First-principles data

[HSE06 hybrid DFT] Sc2PtCu2 [I4/mmm], -1.6% uniaxial strain along [110]: electronic density of states near the Fermi level (within about 0.2 eV) = 0.342 states/eV per atom
[rMS-RPBEl] NaBaTiBiO6 [F-43m, No. 216]: average electron effective mass = 0.33 mₑ
[r2SCAN meta-GGA] Ti3Ru4Sb [R-3m, No. 166]: volume per atom = 14.9 Å³ per atom
[SevenNet-l3i5 (machine-learned potential)] monoclinic CaSi2O5: ΔH_f = -2.84 eV/atom; vs experiment: CaSi2O5 (P-1): formation enthalpy -2483 kJ/mol (by high-temperature oxide melt calorimetry)
[TASK] Ga2BPAs2 [Imm2], +3% biaxial strain in the (001) plane: hole conductivity effective mass (directional harmonic mean) = 0.191 mₑ
[r2SCAN meta-GGA] SnGeS3, ultrathin sheet, in-plane strain: +1%, biaxial: average nearest-neighbor distance ⟨d_NN⟩ = 2.291 Å, height difference Δz between the highest and lowest atoms = 7.128 Å, distance from sulfur to the closest atom in its first coordination shell = 2.199 Å, distance from S to its farthest first-shell neighbor = 2.239 Å
[MN15-L] TaRuNiSi3 [R3m, No. 160]: electronic density of states near the Fermi level (within about 0.2 eV) = 0.369 states/eV per atom
[r2SCAN meta-GGA] ordered Hf0.25Zr0.75O2 [I-42m, No. 121], biaxial ε_∥ = -0.75%, (100) plane: optical transition energy (median) = 8.918 eV, E(ε) − E(0) = 1.920 meV/atom, average in-plane stress (tensile positive) = -3.280 GPa
[rVV10] TiSnS2Se2 [P-3m1, No. 164]: volume per atom = 23.4 Å³ per atom
[r2SCAN meta-GGA] Sc2Pd4ZnIn [R-3m], +1.5% biaxial strain in the (11-20) plane: (11-20) out-of-plane strain = -1.491 %
[r2SCAN meta-GGA] Ga4B2N4AsP [Cm, No. 8]: ΔH_f = -0.43 eV/atom
[r2SCAN0] BeAg2GeO4 [I-4]: theoretical band-gap energy = 3.26 eV
[PBEsol+DMFT] RhCu3Pd2 [P4/mmm, No. 123]: largest lasting magnetic moment of any d shell in the paramagnetic regime = 0.327 Bohr magnetons, largest unscreened (instantaneous) d-shell local moment = 1.230 Bohr magnetons, ratio of the quasiparticle effective mass to the band mass = 1.241
[DFT (PBEsol)] CuGaClBr3 [P1]: incompressibility = 8 GPa
[DFT-LDA] TiCoNi2Ge2 [P4mm]: electronic density of states near the Fermi level (within about 0.2 eV) = 1.226 states/eV per atom, spin polarization around the Fermi energy = -20.14 %, maximum site-projected spin moment = 0.783 Bohr magnetons
[MACE-MPA-0 (machine-learned potential)] Ag7Cu [Fm-3m, No. 225]: min. optical phonon freq. at Γ (imag. as negative) = 49.43 cm^-1